Cr5S3Cl4 (P1) was studied in r2SCAN+rVV10, where its largest site-resolved magnetic moment equals 3.40 μB, its Js equals 0.00 T and its ferromagnetic stabilization energy relative to the lowest competing magnetic order equals -34 meV per magnetic atom.
Within DFT-HSE06, LiScS2 (I-42d) is found to have a computed energy gap of 3.74 eV.
Within r2SCAN+U, BaSrCo2O6 (P-6m2, No. 187) is found to have a ρ_calc of 5.77 g/cm^3 and an energy relative to competing phases of 20 meV per atom.
Within DFT-r2SCAN, NiTcSb2O6 (R3, No. 146) is found to have a cell volume per atom of 15.9 Å3/atom.
Hf3Ni2Ru2Si4 (Imm2) was studied in DFT-r2SCAN, where its formation enthalpy equals -0.84 eV atom⁻¹.
Within DFT-r2SCAN, TiInSn (Pbam, No. 55) (no spin) is found to have a cell volume per atom of 22.1 Å3/atom.
TlLaSe4 (P4/nbm, No. 125) was studied in r2SCAN+rVV10, where its formation enthalpy equals -1.12 eV atom⁻¹.
Within DFT-PBE, Ag2Bi6Te5S5 (Pm) is found to have a cell volume per atom of 30.1 Å3/atom.
Sr2FeAlO5 (Ima2, No. 46) was studied in r2SCAN+U, where its cell volume per atom equals 13.1 Å3/atom.
Within DFT-r2SCAN, Ca2LuCu4 (R-3m, No. 166) is found to have a formation enthalpy of -0.16 eV atom⁻¹.
Mn2Cu3Ge (P63/mmc, No. 194) was studied in DFT-r2SCAN, where its largest site-resolved magnetic moment equals 4.10 μB, its Js equals 0.00 T, its unsigned degree of spin polarisation at EF equals 0.0 % and its ferromagnetic stabilization energy relative to the lowest competing magnetic order equals -108 meV per magnetic atom.
Within DFT-r2SCAN, Lu13Ni5 (Immm) is found to have a magnetic moment of 0.07 μB/atom.
Within DFT-r2SCAN, LaGdPdTe3 (Cmcm) is found to have a largest site-resolved magnetic moment of 7.02 μB, a Js of 0.47 T and a ferromagnetic stabilization energy relative to the lowest competing magnetic order of 0.0 meV per magnetic atom.
Within DFT-r2SCAN, Na3Ni2OsO6 (C2/m, No. 12) is found to have a ρ_calc of 6.21 g/cm^3, an energy relative to competing phases of -25 meV per atom and a cohesive energy of 4.62 eV atom⁻¹.
LaInH (P4/mmm, No. 123) was studied in DFT-r2SCAN, where its largest site-resolved magnetic moment equals 0.13 μB, its Js equals 0.10 T, its unsigned degree of spin polarisation at EF equals 7 % and its ferromagnetic stabilization energy relative to the lowest competing magnetic order equals 14.6 meV per magnetic atom.
Na2MgSiO4 (Pc) was studied in the RPA on the volume (on PBEsol's orbitals), where its V0 (RPA) equals 12.71 Å3/atom. Experiment gives Na2MgSiO4 (Pc) a volume of 12.65 Å³/atom (diffraction).
Within DFT-r2SCAN, Fe2GeS4 (I-42m, No. 121) is found to have a largest site-resolved magnetic moment of 3.15 μB and a Js of 0.00 T. In the lab, Fe2GeS4 (phase not stated) shows an ordered moment of 3.98 μB (for Fe, 4.2 K, Fe I site).
ZrSiS4 (I-42m, No. 121) was studied in optB86b-vdW, where its ρ_calc equals 2.88 g/cm^3 and its energy relative to competing phases equals 246 meV per atom.
Na7Re2N7 (P-1, No. 2) (no spin) was studied in DFT-r2SCAN, where its formation enthalpy equals -0.35 eV atom⁻¹.
CsSO3F (Ima2, No. 46) was studied in r2SCAN, on the structure from HSE06, of the electrons alone, where its n_r2SCAN equals 1.450 and its r2SCAN birefringence equals 0.032. As measured, CsSO3F (phase not stated) has a refractive index of 1.4755 (at 589 nm, in the basal plane).
NiRh3As2 (P-4m2) was studied in DFT-PBE, where its formation enthalpy equals -0.36 eV atom⁻¹.
HgScBr3 (P-3, No. 147) was studied in r2SCAN+rVV10, where its magnetic moment equals 0.00 μB/atom.
Within DFT-HSE06, Cs2MnGeF6 (Amm2) is found to have a computed minimum vertical gap between the valence and conduction bands of 5.06 eV.
Within G0W0@r2SCAN, before the exciton, SrZn2P2 (P-3m1) is found to have a computed Eg (G0W0, no excitonic correction) of 1.67 eV.
CsCrF3 (I4/mcm, No. 140) was studied in r2SCAN+U, where its computed minimum vertical gap between the valence and conduction bands equals 2.56 eV.
Within r2SCAN+U, Li4CuFe3O8 (R-3m, No. 166) is found to have a magnetic moment of 1.06 μB/atom.
Li3PS4 (I-42m) was studied in DD-r2SCANH, where its energy by which the lowest direct gap exceeds the band gap with the DD-r2SCANH functional equals 0.00 eV.
Within an optimally tuned hybrid (PBE-based), NaLi(BF4)2 (C2/m, No. 12) is found to have a computed direct–fundamental bandgap difference (optimally tuned hybrid functional) of 0.02 eV, an optimally tuned short-range exact-exchange fraction of 49.6 % and a Wannier function spread (tuning orbital) of 1.16 Å².
Within DFT-PBE, URu2In (Pa-3, No. 205) is found to have a formation enthalpy of -0.17 eV atom⁻¹.
Within DFT-r2SCAN, BaSbO3 (Fm-3m) (gap: HSE06, wavelength: 589, thickness: 500) is found to have a computed Kane energy at the minimum direct band gap of 3.51 eV.
Within DFT-r2SCAN, LiLa3O (Pm-3m, No. 221) is found to have a cell volume per atom of 26.6 Å3/atom.
Within r2SCAN+U, Na4Mn3Si2O9 (P-62m) is found to have a formation enthalpy of -2.32 eV atom⁻¹.